Calculated properties

We ran PBEsol+D3(BJ) on the (111) surface of face-centered cubic gold (11.8 Å thin film) and found that its electronic density of states near the Fermi level (within about 0.2 eV) is 0.299 states/eV per atom.
We ran PBEsol on the (11-20) surface of PdCoO₂ delafossite (7.2 Å thin film) and found that its electronic density of states near the Fermi level (within about 0.2 eV) is 0.676 states/eV per atom.
When the (11-20) surface of AlWCN (P3m1) (9.4 Å film) is calculated with PBE, the electronic density of states near the Fermi level (within about 0.2 eV) is 0.293 states/eV per atom.
When the (110) surface of PtNiCuAl₃ (P4mm) (4.2 Å thin film) is calculated with PBEsol, the electronic density of states near the Fermi level (within about 0.2 eV) is 0.520 states/eV per atom.
We ran PBE+D3(BJ) on a 2D form of NbMoS₄ (C2/m) (1L nanosheet) and found that its electronic density of states near the Fermi level (within about 0.2 eV) is 0.522 states/eV per atom.
We ran PBEsol on the (11-20) surface of MoRu (P-6m2) (4.1 Å film) and found that its electronic density of states near the Fermi level (within about 0.2 eV) is 1.341 states/eV per atom.
When NbSSe (Pm) is calculated with PBE+D3(BJ), the electronic density of states near the Fermi level (within about 0.2 eV) is 0.787 states/eV per atom.
When the (100) surface of SrGa₄ (I4/mmm) (8.8 Å thin film) is calculated with PBE (remark: doubtful), the electronic density of states near the Fermi level (within about 0.2 eV) is 0.380 states/eV per atom.
We ran revPBE+D3(BJ) on InC (P6₃/mmc) and found that its electronic density of states near the Fermi level (within about 0.2 eV) is 0.444 states/eV per atom and its mean Fermi velocity ⟨vF⟩ is 6.119 10⁵ m/s.
We ran LDA on the (001) surface of B27 titanium monosilicide (5.0 Å thin film) and found that its electronic density of states near the Fermi level (within about 0.2 eV) is 1.219 states/eV per atom.
When a sheet of PtTe (R-3m) (2 layers) is calculated with LDA, the electronic density of states near the Fermi level (within about 0.2 eV) is 0.489 states/eV per atom.
We ran r2SCAN on the (10-10) surface of stage-1 LiC₆ (3.7 Å thin film) and found that its electronic density of states near the Fermi level (within about 0.2 eV) is 0.169 states/eV per atom.
We ran PBEsol on the (11-20) surface of δ-WN (P-6m2) (7.2 Å film) and found that its electronic density of states near the Fermi level (within about 0.2 eV) is 0.625 states/eV per atom.
We ran r2SCAN on the (10-11) surface of RuIr (P-3m1) (9.1 Å thin film) and found that its electronic density of states near the Fermi level (within about 0.2 eV) is 1.198 states/eV per atom.
When the (010) surface of Fe₃Co₂Ni (Cmmm) (17.5 Å thin film) is calculated with r2SCAN+rVV10, the electronic density of states near the Fermi level (within about 0.2 eV) is 0.748 states/eV per atom, the spin polarization near the Fermi level is -65.21 % and the max. atomic spin moment ms is 3.151 Bohr magnetons.
When the (11-20) surface of In₂PSb (R-3m) (4.0 Å thin film) is calculated with PBE, the electronic density of states near the Fermi level (within about 0.2 eV) is 0.286 states/eV per atom.
We ran r2SCAN on the (010) surface of TiSi2-type titanium digermanide (13.0 Å thin film) and found that its electronic density of states near the Fermi level (within about 0.2 eV) is 0.432 states/eV per atom.
In the lab, Fe2B (I4/mcm) shows an ordered moment of 1.9 μB (tetragonal CuAl2-type, for Fe). We ran optB86b-vdW on tetragonal iron hemiboride (I4/mcm) and found that its electronic density of states near the Fermi level (within about 0.2 eV) is 0.839 states/eV per atom, its spin polarization near the Fermi level is -13.19 % and its max. atomic spin moment ms is 1.706 Bohr magnetons.
When WGeSi (I4mm) is calculated with LDA, the electronic density of states near the Fermi level (within about 0.2 eV) is 0.157 states/eV per atom and the mean Fermi velocity ⟨vF⟩ is 4.981 10⁵ m/s.
When the (11-20) surface of MoSiC₂ (R3m) (9.3 Å thin film) is calculated with PBE, the electronic density of states near the Fermi level (within about 0.2 eV) is 0.465 states/eV per atom.
When the (010) surface of TaWMo (Fmm2) (4.5 Å thin film) is calculated with PBEsol, the electronic density of states near the Fermi level (within about 0.2 eV) is 1.117 states/eV per atom.
When the (11-20) surface of PdNi₂ (P-3m1) (5.2 Å thin film) is calculated with PBEsol, the electronic density of states near the Fermi level (within about 0.2 eV) is 1.875 states/eV per atom, the spin polarization near the Fermi level is -83.49 % and the max. atomic spin moment ms is 0.892 Bohr magnetons.
We ran r2SCAN on a (010)-oriented film of IrPt (approx. thickness 8 Å, Ag instead of the outermost Ir) and found that its electronic density of states near the Fermi level (within about 0.2 eV) is 0.985 states/eV per atom.
When a (111) film of Sc3Al (about 10 Å thick, with Zr for the outermost Sc) is calculated with PBEsol+SOC, the electronic density of states near the Fermi level (within about 0.2 eV) is 1.334 states/eV per atom.